Simulation summary

According to HSE, Y2SiS (#123) (using the Y2SiSe cell parameters) has a computed band gap of 0.00 eV.

According to r²SCAN0, wurtzite InP (P63mc) (+1.5% uniaxial strain along [1-100]) has a computed band gap of 2.37 eV. Measurements on InP (P63mc) find a band gap of 1.42 eV (nanostructure, 300 K, photoluminescence).

According to HSE, K2CdSnS4 (#121) (at 1.5 GPa) has a computed band gap of 3.30 eV. When K2CdSnS4 (monoclinic) at ambient pressure is measured, the band gap is 2.2 eV.

According to GW (G0W0 from HSE06), Te2As2S (#166) (at 4 GPa) has a computed band gap of 0.63 eV.

According to evGW0@r²SCAN, NiAs-type MgTe (P63/mmc) (+0.5% biaxial strain in the (0001) plane) has a computed band gap of 1.93 eV. Measurements on unstrained MgTe (F-43m) find a band gap of 3.67 eV (2 K).

At the WC level, Cs2NaAlCl6 (#225) shows a computed band gap of 4.04 eV.

According to DD-RSH-CAM, MgZn3Te4 (#215) has a computed band gap of 2.52 eV. Experimentally, MgZn3Te4 (alloy, F-43m) has a band gap of 2.4 eV (UV-vis-NIR transmittance).

According to HSE, Pt2Al (Fm-3m) has a computed band gap of 0.00 eV.